Relaxed structures from a DFT study of interstitial Li in Bi2Te3 (R-3m)

They can include metastable forms and reference structures, such as a clean host or a free molecule. Learned potentials proposed many of the starting structures, and made any amorphous part.

A periodic cell (Bi20LiTe30, charge +1), relaxed in r2SCAN+rVV10:
51
Lattice="-10.9873 3.8061 0 -2.1975 6.3435 -10.4599 -2.1975 -8.8809 -10.4599" pbc="T T T"
Bi -13.177 -0.001 -18.876
Bi -8.79 -0.014 -18.858
Te -11.005 -1.294 -17.11
Te -6.623 -1.308 -17.108
Te -13.217 2.51 -17.137
Te -13.163 -2.472 -14.287
Te -8.781 -2.462 -14.286
Te -4.368 -2.449 -14.292
Te -10.976 1.337 -14.295
Te -13.152 5.142 -14.282
Te -6.582 1.323 -14.199
Bi -6.589 -3.759 -12.567
Bi -13.197 0.038 -12.563
Bi -10.987 -3.762 -12.523
Bi -8.844 0.028 -12.526
Bi -4.358 0.038 -12.508
Bi -10.985 3.831 -12.544
Bi -13.136 7.618 -12.516
Bi -6.572 3.845 -12.382
Te -13.182 -5.063 -10.468
Te -4.402 -5.076 -10.498
Te -8.78 -5.042 -10.476
Te -11.016 -1.241 -10.46
Te -6.611 -1.237 -10.492
Te -4.367 2.546 -10.453
Te -13.166 2.558 -10.483
Te -8.801 2.56 -10.459
Te -10.957 6.365 -10.479
Te -6.581 6.379 -10.445
Bi -4.413 -2.538 -8.559
Bi -2.228 -6.399 -8.438
Bi -8.835 -2.499 -8.427
Bi -10.984 1.288 -8.393
Bi -6.621 1.269 -8.442
Bi -2.142 1.275 -8.419
Bi -8.771 5.077 -8.376
Bi -4.386 5.061 -8.379
Te -6.638 -3.82 -6.699
Te -2.218 -3.848 -6.717
Te -8.813 -0.022 -6.662
Te -4.405 -0.012 -6.742
Te -6.605 3.761 -6.656
Te -2.195 3.77 -6.658
Te -10.994 3.78 -6.643
Li -4.39 -2.518 -5.242
Te -6.564 -1.187 -3.757
Te -2.152 -1.215 -3.783
Te -8.749 2.609 -3.801
Te -4.357 2.615 -3.836
Bi -2.194 1.316 -2.084
Bi -6.555 1.366 -2.039

A periodic cell (Bi20LiTe30, charge -1), relaxed in r2SCAN+rVV10 with forces of up to 0.11 eV/Å left:
51
Lattice="-10.9873 3.8061 0 -2.1975 6.3435 -10.4599 -2.1975 -8.8809 -10.4599" pbc="T T T"
Bi -13.15 -0.02 -18.934
Bi -8.763 0.013 -18.893
Te -10.972 -1.296 -17.166
Te -6.592 -1.324 -17.171
Te -13.201 2.461 -17.186
Te -13.135 -2.545 -14.369
Te -8.731 -2.522 -14.291
Te -4.386 -2.54 -14.272
Te -10.964 1.292 -14.288
Te -6.57 1.3 -14.282
Te -13.176 5.048 -14.303
Bi -10.98 -3.794 -12.601
Bi -4.404 -0.005 -12.551
Bi -6.56 -3.841 -12.539
Bi -13.191 0.024 -12.547
Bi -8.767 -0.009 -12.544
Bi -11.02 3.789 -12.547
Bi -6.622 3.831 -12.494
Bi -13.155 7.578 -12.527
Te -8.77 -5.057 -10.481
Te -10.98 -1.295 -10.492
Te -6.591 -1.279 -10.482
Te -2.216 -1.321 -10.521
Te -8.819 2.515 -10.471
Te -4.404 2.518 -10.49
Te -10.993 6.315 -10.494
Te -6.569 6.365 -10.494
Te -4.364 -4.962 -10.418
Bi -2.193 -6.492 -8.541
Bi -11.003 1.214 -8.461
Bi -6.624 1.205 -8.476
Bi -4.4 5.035 -8.455
Bi -8.732 5.108 -8.498
Bi -8.767 -2.56 -8.449
Bi -4.361 -2.507 -8.37
Bi -2.249 1.295 -8.383
Te -2.229 -3.952 -6.738
Te -6.572 -3.821 -6.693
Te -8.832 -0.036 -6.684
Te -10.969 3.794 -6.692
Te -6.633 3.773 -6.745
Te -2.185 3.794 -6.702
Te -4.525 0.378 -6.4
Li -2.409 -1.317 -6.237
Te -4.391 2.557 -3.932
Te -6.585 -1.227 -3.817
Te -8.767 2.55 -3.848
Te -2.182 -1.171 -3.582
Bi -6.583 1.274 -2.115
Bi -2.19 1.543 -2.011
Te -10.982 3.769 -0.068

A periodic cell (Bi38LiTe57, charge +1), relaxed in r2SCAN+rVV10:
96
Lattice="-4.3949 10.1496 -10.4599 -15.3822 3.8061 0 -4.3949 12.687 10.4599" pbc="T T T"
Te -4.397 10.146 -10.45
Bi -17.585 12.681 -8.415
Bi -13.192 12.674 -8.408
Bi -8.792 12.705 -8.381
Te -4.385 7.605 -6.682
Te -15.388 11.418 -6.69
Te -10.992 11.429 -6.678
Te -6.586 11.433 -6.685
Te -17.577 15.229 -6.708
Te -13.195 15.223 -6.703
Te -8.806 15.248 -6.697
Te -10.995 6.331 -3.773
Te -6.59 6.333 -3.778
Te -17.578 10.151 -3.765
Te -13.197 10.158 -3.775
Te -8.793 10.151 -3.778
Te -4.395 10.151 -3.782
Te -15.4 13.977 -3.771
Te -10.988 13.978 -3.768
Te -6.592 13.968 -3.778
Te -17.575 17.776 -3.777
Te -8.781 17.762 -3.752
Te -13.177 17.777 -3.695
Bi -8.79 5.056 -2.076
Bi -10.999 8.879 -2.075
Bi -6.593 8.876 -2.072
Bi -17.596 12.692 -2.054
Bi -13.205 12.712 -2.077
Bi -8.792 12.695 -2.069
Bi -19.774 16.505 -2.08
Bi -13.185 5.071 -2.035
Bi -4.39 5.086 -2.048
Bi -15.38 8.887 -2.042
Bi -15.416 16.506 -2.033
Bi -10.943 16.491 -2.008
Bi -6.586 16.492 -2.04
Bi -17.592 20.286 -2.015
Bi -8.754 20.278 -2.006
Bi -13.17 20.302 -1.856
Te -10.984 3.797 0.001
Te -6.595 3.806 0.003
Te -2.204 3.813 0.004
Te -13.186 7.614 -0.008
Te -8.794 7.593 -0.037
Te -4.403 7.619 -0.009
Te -15.39 11.43 -0.01
Te -11.009 11.428 -0.039
Te -6.582 11.429 -0.035
Te -17.588 15.233 -0.004
Te -13.198 15.232 -0.001
Te -8.784 15.219 0.003
Te -19.774 19.023 0.007
Te -15.398 19.022 0.034
Te -10.968 19.018 0.039
Te -21.968 22.828 0.01
Te -17.573 22.829 0.012
Te -13.183 22.856 0.04
Bi -8.81 10.148 1.858
Bi -15.384 6.347 2.037
Bi -10.989 6.306 2.009
Bi -6.621 6.316 2.017
Bi -17.596 10.165 2.039
Bi -13.225 10.17 2.007
Bi -4.389 10.164 2.015
Bi -6.565 13.944 2.034
Bi -15.395 13.957 2.043
Bi -11.039 13.959 2.009
Bi -8.772 17.738 2.079
Bi -17.588 17.753 2.08
Bi -13.187 17.755 2.072
Bi -19.764 21.565 2.057
Bi -15.385 21.572 2.076
Bi -10.978 21.569 2.077
Te -15.39 8.895 3.749
Te -10.99 8.888 3.688
Te -6.61 8.885 3.695
Te -8.804 12.674 3.696
Te -17.596 12.695 3.758
Te -13.198 12.686 3.754
Te -19.785 16.481 3.776
Te -15.387 16.483 3.78
Te -10.988 16.472 3.768
Te -6.578 16.472 3.773
Te -17.585 20.298 3.785
Te -13.185 20.298 3.782
Li -8.79 10.15 5.23
Te -15.372 11.411 6.704
Te -17.576 15.21 6.713
Te -13.171 15.199 6.699
Te -8.783 15.224 6.705
Te -19.781 19.026 6.711
Te -10.975 11.415 6.767
Te -6.595 11.411 6.773
Bi -15.369 13.94 8.423
Bi -10.962 13.983 8.447
Bi -6.593 13.993 8.452

A periodic cell (Bi20LiTe30, charge +1), relaxed in r2SCAN+rVV10 with forces of up to 0.20 eV/Å left:
51
Lattice="-10.9873 3.8061 0 -2.1975 6.3435 -10.4599 -2.1975 -8.8809 -10.4599" pbc="T T T"
Te -15.363 1.263 -20.916
Bi -13.165 -0.024 -18.851
Bi -8.791 -0.007 -18.842
Te -10.988 -1.319 -17.111
Te -6.61 -1.324 -17.116
Te -13.228 2.481 -17.125
Te -8.83 2.495 -17.098
Te -13.149 -2.468 -14.269
Te -8.767 -2.492 -14.299
Te -4.371 -2.48 -14.276
Te -10.974 1.325 -14.29
Te -6.584 1.321 -14.263
Te -13.173 5.123 -14.282
Bi -8.806 0.007 -12.556
Bi -11.015 3.828 -12.554
Bi -10.967 -3.79 -12.534
Bi -6.597 -3.778 -12.544
Bi -13.177 0.047 -12.525
Bi -4.408 0.008 -12.517
Bi -6.666 3.788 -12.469
Bi -13.103 7.565 -12.48
Te -8.783 -5.074 -10.466
Te -10.994 -1.276 -10.465
Te -6.612 -1.273 -10.472
Te -2.211 -1.264 -10.457
Te -8.847 2.516 -10.454
Te -4.393 2.539 -10.462
Te -10.95 6.329 -10.451
Te -6.566 6.367 -10.452
Te -4.402 -5.035 -10.45
Bi -2.21 -6.463 -8.49
Bi -6.675 1.286 -8.507
Bi -8.695 5.113 -8.473
Bi -8.81 -2.567 -8.395
Bi -4.455 -2.553 -8.42
Bi -11 1.203 -8.426
Bi -2.193 1.294 -8.442
Bi -4.387 5.05 -8.386
Te -2.249 -3.939 -6.664
Te -8.814 -0.045 -6.678
Te -4.52 0.004 -6.693
Te -10.903 3.805 -6.719
Te -6.61 3.754 -6.685
Te -2.203 3.759 -6.652
Li -2.201 -1.288 -6.181
Te -6.579 -1.219 -3.801
Te -8.756 2.578 -3.804
Te -4.35 2.594 -3.814
Te -2.177 -1.218 -3.522
Bi -6.562 1.304 -2.071
Bi -2.16 1.402 -2.011

A periodic cell (Bi20LiTe30, charge +1), relaxed in HSE06:
51
Lattice="-10.9873 3.8061 0 -2.1975 6.3435 -10.4599 -2.1975 -8.8809 -10.4599" pbc="T T T"
Bi -13.176 -0.002 -18.884
Bi -8.785 -0.014 -18.866
Te -13.213 2.516 -17.167
Te -11 -1.288 -17.14
Te -6.616 -1.3 -17.135
Te -13.165 -2.477 -14.262
Te -8.786 -2.468 -14.257
Te -4.374 -2.46 -14.262
Te -10.98 1.331 -14.267
Te -13.152 5.135 -14.255
Te -6.584 1.328 -14.18
Te -8.756 5.143 -14.196
Bi -6.593 -3.757 -12.555
Bi -13.2 0.034 -12.556
Bi -10.991 -3.765 -12.516
Bi -8.844 0.028 -12.521
Bi -4.361 0.038 -12.505
Bi -10.985 3.83 -12.539
Bi -13.136 7.617 -12.508
Bi -6.577 3.845 -12.366
Te -13.184 -5.061 -10.467
Te -4.402 -5.068 -10.493
Te -8.781 -5.045 -10.477
Te -11.008 -1.244 -10.463
Te -6.606 -1.237 -10.49
Te -4.372 2.547 -10.452
Te -13.17 2.558 -10.486
Te -8.801 2.558 -10.455
Te -10.96 6.361 -10.479
Te -6.58 6.379 -10.447
Bi -4.409 -2.538 -8.576
Bi -2.226 -6.398 -8.448
Bi -8.832 -2.499 -8.434
Bi -10.986 1.286 -8.4
Bi -6.62 1.268 -8.443
Bi -2.137 1.278 -8.423
Bi -8.769 5.079 -8.385
Bi -4.385 5.065 -8.387
Te -4.398 -0.019 -6.766
Te -6.62 -3.808 -6.731
Te -2.226 -3.836 -6.745
Te -8.815 -0.017 -6.687
Te -10.99 3.785 -6.671
Te -6.605 3.769 -6.682
Te -2.196 3.777 -6.685
Li -4.388 -2.518 -5.243
Te -2.165 -1.225 -3.752
Te -8.753 2.602 -3.775
Te -4.364 2.61 -3.805
Bi -2.195 1.322 -2.074
Bi -6.559 1.363 -2.032

A periodic cell (Bi20LiTe30, net moment 1 μB), relaxed in HSE06:
51
Lattice="-10.9873 3.8061 0 -2.1975 6.3435 -10.4599 -2.1975 -8.8809 -10.4599" pbc="T T T"
Bi -13.169 0 -18.886
Bi -8.78 -0.014 -18.869
Te -13.211 2.528 -17.179
Te -11 -1.278 -17.148
Te -6.618 -1.289 -17.144
Te -13.162 -2.49 -14.253
Te -8.787 -2.484 -14.254
Te -4.379 -2.471 -14.259
Te -10.981 1.322 -14.262
Te -6.587 1.306 -14.169
Te -13.157 5.122 -14.246
Te -8.764 5.146 -14.182
Bi -6.599 -3.757 -12.553
Bi -13.204 0.036 -12.555
Bi -10.994 -3.767 -12.514
Bi -8.85 0.025 -12.523
Bi -4.368 0.035 -12.504
Bi -10.992 3.826 -12.536
Bi -13.144 7.612 -12.506
Bi -6.577 3.847 -12.374
Te -2.198 -8.875 -10.468
Te -4.401 -5.069 -10.496
Te -8.781 -5.04 -10.474
Te -11.016 -1.24 -10.464
Te -6.611 -1.234 -10.49
Te -4.369 2.544 -10.453
Te -13.17 2.557 -10.483
Te -8.799 2.558 -10.458
Te -10.954 6.357 -10.477
Te -6.579 6.38 -10.445
Bi -4.408 -2.537 -8.566
Bi -2.224 -6.395 -8.454
Bi -8.825 -2.497 -8.438
Bi -10.976 1.29 -8.404
Bi -6.613 1.273 -8.443
Bi -2.134 1.283 -8.419
Bi -8.764 5.077 -8.388
Bi -4.382 5.064 -8.389
Te -2.217 -3.833 -6.757
Te -4.398 0.006 -6.77
Te -6.629 -3.8 -6.74
Te -8.808 -0.006 -6.697
Te -10.987 3.793 -6.68
Te -6.602 3.779 -6.684
Te -2.191 3.795 -6.688
Li -4.39 -2.518 -5.242
Te -8.756 2.589 -3.763
Te -4.364 2.599 -3.798
Te -2.158 -1.237 -3.743
Bi -2.201 1.322 -2.074
Bi -6.56 1.362 -2.026

A periodic cell (Bi20LiTe30, charge -1), relaxed in HSE06 with forces of up to 0.13 eV/Å left:
51
Lattice="-10.9873 3.8061 0 -2.1975 6.3435 -10.4599 -2.1975 -8.8809 -10.4599" pbc="T T T"
Bi -13.151 -0.022 -18.938
Bi -8.765 0.006 -18.899
Te -10.978 -1.305 -17.204
Te -6.594 -1.328 -17.203
Te -13.2 2.458 -17.221
Te -13.136 -2.546 -14.335
Te -10.956 1.297 -14.253
Te -6.572 1.292 -14.26
Te -13.175 5.049 -14.267
Te -8.732 -2.511 -14.248
Te -4.382 -2.536 -14.235
Bi -10.983 -3.798 -12.6
Bi -6.557 -3.845 -12.534
Bi -13.186 0.027 -12.543
Bi -8.761 0 -12.537
Bi -4.407 0.002 -12.549
Bi -11.014 3.793 -12.542
Bi -6.623 3.828 -12.499
Bi -13.163 7.588 -12.53
Te -8.77 -5.06 -10.48
Te -10.975 -1.298 -10.492
Te -6.592 -1.28 -10.486
Te -2.216 -1.323 -10.523
Te -8.812 2.514 -10.469
Te -4.405 2.519 -10.492
Te -10.995 6.319 -10.499
Te -6.574 6.353 -10.496
Te -4.363 -4.956 -10.413
Bi -2.192 -6.498 -8.543
Bi -8.757 -2.569 -8.451
Bi -11 1.211 -8.47
Bi -6.614 1.196 -8.477
Bi -4.4 5.033 -8.458
Bi -8.731 5.098 -8.502
Bi -4.363 -2.512 -8.371
Bi -2.25 1.298 -8.383
Te -2.235 -3.94 -6.775
Te -6.627 3.761 -6.778
Te -6.563 -3.833 -6.722
Te -8.828 -0.042 -6.717
Te -10.984 3.779 -6.72
Te -2.184 3.79 -6.73
Te -4.507 0.426 -6.41
Li -2.433 -1.315 -6.227
Te -4.394 2.565 -3.901
Te -6.582 -1.217 -3.792
Te -8.768 2.55 -3.83
Te -2.192 -1.171 -3.56
Bi -6.588 1.277 -2.117
Bi -2.195 1.559 -1.998
Te -10.983 3.77 -0.066

A periodic cell (Bi20LiTe30, charge +1), relaxed in DD-RSH-CAM:
51
Lattice="-10.9873 3.8061 0 -2.1975 6.3435 -10.4599 -2.1975 -8.8809 -10.4599" pbc="T T T"
Bi -13.177 -0.001 -18.876
Bi -8.79 -0.014 -18.858
Te -11.005 -1.294 -17.11
Te -6.623 -1.308 -17.108
Te -13.217 2.51 -17.137
Te -13.163 -2.472 -14.287
Te -8.781 -2.462 -14.286
Te -4.368 -2.449 -14.292
Te -10.976 1.337 -14.295
Te -13.152 5.142 -14.282
Te -6.582 1.323 -14.199
Bi -6.589 -3.759 -12.567
Bi -13.197 0.038 -12.563
Bi -10.987 -3.762 -12.523
Bi -8.844 0.028 -12.526
Bi -4.358 0.038 -12.508
Bi -10.985 3.831 -12.544
Bi -13.136 7.618 -12.516
Bi -6.572 3.845 -12.382
Te -13.182 -5.063 -10.468
Te -4.402 -5.076 -10.498
Te -8.78 -5.042 -10.476
Te -11.016 -1.241 -10.46
Te -6.611 -1.237 -10.492
Te -4.367 2.546 -10.453
Te -13.166 2.558 -10.483
Te -8.801 2.56 -10.459
Te -10.957 6.365 -10.479
Te -6.581 6.379 -10.445
Bi -4.413 -2.538 -8.559
Bi -2.228 -6.399 -8.438
Bi -8.835 -2.499 -8.427
Bi -10.984 1.288 -8.393
Bi -6.621 1.269 -8.442
Bi -2.142 1.275 -8.419
Bi -8.771 5.077 -8.376
Bi -4.386 5.061 -8.379
Te -6.638 -3.82 -6.699
Te -2.218 -3.848 -6.717
Te -8.813 -0.022 -6.662
Te -4.405 -0.012 -6.742
Te -6.605 3.761 -6.656
Te -2.195 3.77 -6.658
Te -10.994 3.78 -6.643
Li -4.39 -2.518 -5.242
Te -6.564 -1.187 -3.757
Te -2.152 -1.215 -3.783
Te -8.749 2.609 -3.801
Te -4.357 2.615 -3.836
Bi -2.194 1.316 -2.084
Bi -6.555 1.366 -2.039

A periodic cell (Bi20LiTe30, net moment 1 μB), relaxed in DD-RSH-CAM:
51
Lattice="-10.9873 3.8061 0 -2.1975 6.3435 -10.4599 -2.1975 -8.8809 -10.4599" pbc="T T T"
Bi -13.171 0.002 -18.877
Bi -8.782 -0.013 -18.859
Te -11.004 -1.285 -17.119
Te -6.621 -1.296 -17.116
Te -13.215 2.521 -17.148
Te -13.16 -2.481 -14.282
Te -8.784 -2.479 -14.282
Te -4.374 -2.463 -14.29
Te -10.977 1.33 -14.29
Te -13.155 5.13 -14.274
Te -6.583 1.313 -14.198
Te -8.762 5.151 -14.211
Bi -6.596 -3.757 -12.563
Bi -13.203 0.037 -12.564
Bi -10.994 -3.766 -12.522
Bi -8.847 0.024 -12.532
Bi -4.367 0.034 -12.513
Bi -10.992 3.826 -12.544
Bi -13.143 7.613 -12.514
Bi -6.574 3.847 -12.384
Te -2.198 -8.875 -10.468
Te -4.401 -5.071 -10.497
Te -8.78 -5.04 -10.475
Te -11.017 -1.238 -10.464
Te -6.612 -1.235 -10.489
Te -4.369 2.542 -10.453
Te -13.17 2.557 -10.483
Te -8.798 2.559 -10.459
Te -10.955 6.359 -10.476
Te -6.58 6.38 -10.444
Bi -4.408 -2.538 -8.558
Bi -2.225 -6.395 -8.445
Bi -8.827 -2.496 -8.428
Bi -10.977 1.291 -8.395
Bi -6.615 1.274 -8.434
Bi -2.135 1.282 -8.411
Bi -8.766 5.078 -8.378
Bi -4.383 5.064 -8.381
Te -6.631 -3.805 -6.712
Te -2.219 -3.841 -6.729
Te -8.812 -0.013 -6.668
Te -4.402 -0.001 -6.743
Te -6.604 3.774 -6.655
Te -2.194 3.786 -6.66
Te -10.992 3.786 -6.649
Li -4.39 -2.518 -5.242
Te -2.153 -1.229 -3.774
Te -8.752 2.596 -3.791
Te -4.36 2.606 -3.826
Bi -2.199 1.32 -2.084
Bi -6.558 1.36 -2.036

A periodic cell (Bi20LiTe30, charge -1), relaxed in DD-RSH-CAM:
51
Lattice="-10.9873 3.8061 0 -2.1975 6.3435 -10.4599 -2.1975 -8.8809 -10.4599" pbc="T T T"
Bi -13.153 -0.024 -18.926
Bi -8.766 0.007 -18.885
Te -10.98 -1.309 -17.172
Te -6.597 -1.327 -17.168
Te -13.202 2.457 -17.191
Te -13.135 -2.547 -14.375
Te -8.726 -2.509 -14.277
Te -4.38 -2.532 -14.263
Te -10.956 1.301 -14.28
Te -6.571 1.295 -14.295
Te -13.171 5.049 -14.3
Bi -10.982 -3.796 -12.612
Bi -13.185 0.021 -12.555
Bi -4.406 0.002 -12.56
Bi -11.012 3.794 -12.553
Bi -6.555 -3.848 -12.544
Bi -8.761 0 -12.549
Bi -6.623 3.825 -12.508
Bi -13.159 7.583 -12.541
Te -8.77 -5.057 -10.479
Te -10.976 -1.297 -10.492
Te -6.593 -1.283 -10.488
Te -2.217 -1.324 -10.527
Te -8.815 2.514 -10.47
Te -4.405 2.52 -10.49
Te -10.994 6.319 -10.498
Te -6.572 6.358 -10.497
Te -4.363 -4.952 -10.408
Bi -2.194 -6.496 -8.532
Bi -11.003 1.215 -8.457
Bi -6.62 1.194 -8.471
Bi -8.733 5.097 -8.491
Bi -8.759 -2.565 -8.44
Bi -4.363 -2.501 -8.363
Bi -2.248 1.29 -8.375
Bi -4.401 5.036 -8.445
Te -2.238 -3.947 -6.745
Te -6.564 -3.832 -6.693
Te -8.832 -0.042 -6.684
Te -10.979 3.781 -6.681
Te -6.628 3.753 -6.749
Te -2.187 3.784 -6.702
Te -4.519 0.399 -6.39
Li -2.425 -1.314 -6.226
Te -8.769 2.554 -3.861
Te -4.39 2.562 -3.938
Te -6.579 -1.213 -3.819
Te -2.19 -1.16 -3.579
Bi -6.586 1.281 -2.127
Bi -2.192 1.561 -2.011
Te -10.983 3.772 -0.067
